Computed values

| compound | space group | system | functional | remark | result | measured |
|---|---|---|---|---|---|---|
| Pb4TeSe3 | Pm-3m | -3.6% uniaxial strain along [111], other dimensions held | PET-MAD-S 1.6 (machine-learned potential) | - | strain energy 7.745 meV atom⁻¹; uniaxial stress σ (positive in tension) -2.243 GPa | - |
| Ga5AlP3As3 | Pmm2 | +2% uniaxial strain along [001], other dimensions held | PET-OMat-S (machine-learned potential) | - | strain energy 2.983 meV atom⁻¹; uniaxial stress σ (positive in tension) 2.131 GPa | - |
| CoNi | Fd-3m | - | BLYP | doubtful: it includes the strain energy of another functional's geometry | energy difference ΔE with respect to the R-3m ordered configuration 0.529 meV atom⁻¹ | - |
| La2NiTi3O10 | I-4m2 | +1.5% biaxial strain in the (110) plane | DFT-PBE | - | calculated band gap Eg 0.00 eV | - |
| WSSe | P-3m1, No. 164 | -2.4% uniaxial strain along [1-100] | GW (G0W0@PBE) | - | calculated band gap Eg 1.14 eV | WSSe (P3m1): optical gap = 1.9 eV (film, 1 layer, 0 K, photoluminescence) |
| Co3PtGeSi3 | R3, No. 146 | - | DFT-PBE | - | ρ 8.998 g cm⁻³; average nearest-neighbor distance ⟨dNN⟩ 2.382 Å; cell length a 6.463 Å; c 8.094 Å; ⟨dNN⟩ (Pt site, 13-fold coordination) 2.661 Å | - |
| ordered CdS0.4Se0.4Te0.2 | I-4m2, No. 119 | - | PET-OMAD-S+D3(BJ) (machine-learned potential) | - | lowest optical phonon frequency at Γ (imaginary shown as negative) 27.06 cm^-1 | - |
| TiWRu2 | P4/mmm | -1.5% biaxial strain in the (001) plane | DFT-r2SCAN | doubtful | strain energy 8.451 meV atom⁻¹ | - |